First-principles data

FeSrO2 in #123, (001) plane strained biaxially by +2.4%
functional: PET-OMat-S (machine-learned potential)
volume: 15 Å^3/atom
experiment: unstrained FeSrO2 (P4/mmm): volume = 13.84 Å³/atom (diffraction)